Calculated properties

crystal; space group; case; functional; remark; result; measured
BBe₂F₂KO₃; R32; -; r2SCAN meta-GGA; -; formation energy -3.04 eV/atom; -
Ir₂NaSi₂; I4/mmm; -; PBEsol with the coupling to phonons; -; electronic heat capacity coefficient γ_el 8.25 mJ/(mol K²); -
LiCrO2; Fd-3m; -; r2SCAN meta-GGA; -; computed min. direct gap 2.96 eV; -
tetragonal STl; I4/mcm; -; r2SCAN meta-GGA; -; atomic volume 26.8 Å^3/atom; volume 25.76 Å³/atom (diffraction)
Ir3ZnAl2; P4/mmm; -; r2SCAN, intrinsic part, bands filled at 300 K; -; "intrinsic spin Hall conductivity calculated with r²SCAN 97 ħ/e S/cm; r²SCAN intrinsic SHC for a spin current polarized along its flow direction 32 ħ/e S/cm"; -
Ag₂InMg₂; R3m; -; DFT (PBEsol); -; bulk modulus K 67 GPa; -
Sc3As2S; I4/mmm; -; r2SCAN meta-GGA; -; "lowest principal value of ρ_e-ph at room temperature from the r2SCAN functional 17.29 μΩ cm; maximum-to-minimum directional resistivity ratio from the r²SCAN functional 1.14; ρ_ph(77 K) from Ziman's formula with r2SCAN 2.13 μΩ cm; r2SCAN phonon-limited TCR at room temperature 0.382 % per K; r2SCAN Drude scattering time τ at room temperature 14.9 fs; Drude plasma frequency calculated with r2SCAN 4.17 eV"; -
Heusler Cu₂InLu; -; compare: mixture; RPBE against the same mixture; -; ΔE_RPBE vs. competing-phase mixture 33 meV per atom; -
LiPHF5; P1; -; r2SCAN meta-GGA; -; atomic volume 10.8 Å^3/atom; -
AlO₄Sb; I4₁md; -; r2SCAN meta-GGA; -; "high-frequency dielectric constant 3.67; lowest optical phonon frequency at Γ 159 cm⁻¹; ω_max(Γ) with LO–TO splitting 831 cm⁻¹; average frequency of the IR-active modes 354 cm⁻¹"; -
F₃La; P6₃/mmc; -; r2SCAN meta-GGA; -; total (electronic + ionic) dielectric constant 16.3; F3La (hexagonal, P-3c1): static permittivity 13
GeSe; Cmcm; -; r2SCAN+rVV10; -; "ρ 5.54 g/cm^3; energy relative to competing phases 79 meV per atom; cohesive energy (E_coh) 3.54 eV/atom"; "GeSe (Pnma): cohesive energy 642 kJ/mol, or 3.33 eV per atom (heats of formation); GeSe (orthorhombic, Pnma): density 5.56 g/cm³"
Pd₂S₃Tl; R3̄m; -; r2SCAN+rVV10; -; "lowest optical phonon frequency at Γ 43 cm⁻¹; ω_max(Γ) with LO–TO splitting 336 cm⁻¹"; -
GeZr; Cmcm; -; phonons alone in PBEsol, at 300 K; -; electron mean free path at room temperature 13.4 nm; -
Ni₈ScSn₄Tm₃; Pm3̄m; -; PBEsol, at 300 K with vibrations; -; vibrationally corrected PBEsol equilibrium volume at room temperature 15.81 Å^3/atom; -
LuGaC; Cmcm; -; r2SCAN+rVV10; -; magnetization M 0.00 μB/atom; -
ordered LiI₀.₅Br₀.₅; I4̄2d; -; HSE06 hybrid DFT; -; computed band-gap energy 5.45 eV; -
SSn₃Zr₅; P6₃/mcm; -; r2SCAN meta-GGA; -; electrical resistivity at 300 K 47.7 μΩ cm; -
BiTaO2F4; Pnma; -; r2SCAN meta-GGA; -; magnetization M 0.00 μB/atom; -
I₂Pt; Pnma; -; r2SCAN with spin-orbit coupling; -; "VBM spin splitting (r2SCAN) 0.000 meV; Rashba parameter at the VBM (r2SCAN) 0.00 eV Å; CBM spin splitting (r2SCAN) 0.000 meV; CBM Rashba splitting parameter calculated with r²SCAN 0.00 eV Å; valley splitting at the valence band maximum (r2SCAN) 0.000 meV"; -
HBO2; P21; -; r2SCAN+rVV10; -; atomic volume 6.8 Å^3/atom; HBO2 (P21/c): volume 8.87 Å³/atom (diffraction)
AsCsKP₂; Fmmm; -; HSE06 hybrid DFT; -; computed band-gap energy 0.94 eV; -
N₂Sr; I4/mmm; -; DFT (PBEsol); -; "ρ_max/ρ_min over crystal directions 2.01; ρ_el-ph (T = 300 K, lowest-resistivity direction) 8.62 μΩ cm; line resistivity at 8 nm linewidth and 300 K (square cross-section) 13.5 μΩ cm; τ_Drude(300 K) 13.7 fs; PBEsol plasma energy 5.25 eV; ρ_ph(77 K) from Ziman's resistivity formula 1.44 μΩ cm"; -
CN₂Sr; I4/mcm; -; r2SCAN meta-GGA; -; "high-frequency dielectric constant 3.59; lowest optical phonon frequency at Γ 119 cm⁻¹; ω_max(Γ) with LO–TO splitting 2108 cm⁻¹; average frequency of the IR-active modes 183 cm⁻¹"; -
orthorhombic CaZrO3; Pnma; -; r2SCAN meta-GGA; without LO-TO splitting; highest-frequency Γ mode without LO–TO splitting 770 cm⁻¹; -
Ge₁₂LaPd₄; Im3̄; -; a learned potential, quasi-harmonic to first order, on a structure that the potential relaxed and DFT didn't; -; "average linear thermal expansion coefficient at room temperature (machine-learning potential) 9.3 ppm/K; mean α_L (ML potential, 300–1000 K) 9.7 ppm/K; average Grüneisen parameter at room temperature from a machine-learning potential 1.42; thermal pressure coefficient αK_T at room temperature (MLIP) 3.00 MPa/K; a-axis CTE at room temperature (MLIP) 9.3 ppm/K; linear thermal expansion coefficient along the b axis at room temperature from a machine-learned potential 9.3 ppm/K"; -
TlSbO3; R-3; -; HSE06 hybrid DFT; -; computed band-gap energy 3.20 eV; -
MgRu₂Si₂; I4/mmm; -; r2SCAN meta-GGA; -; formation energy -0.54 eV/atom; -
CCl₂Nb₂; R3̄m; -; the learned potential PET-MAD, at its own relaxed structure and not DFT's; -; "mean atomic volume of the MLFF-optimized structure 16.25 Å^3/atom; ML-potential energy of formation for structures optimised with the same potential -1.106 eV/atom; ΔE_MLIP vs. competing phases (all phases MLIP-relaxed) 125 meV per atom"; -
SbScSi₂Te₆; R3; -; r2SCAN meta-GGA; -; m_e* 1.39 mₑ; -
BiLiO₂; Pccm; -; r2SCAN meta-GGA; -; computed band-gap energy 2.61 eV; -
BeF₄K₂; Pnma; -; HSE06, on the structure from r2SCAN+rVV10; -; HSE06 electronic dielectric constant 1.91; -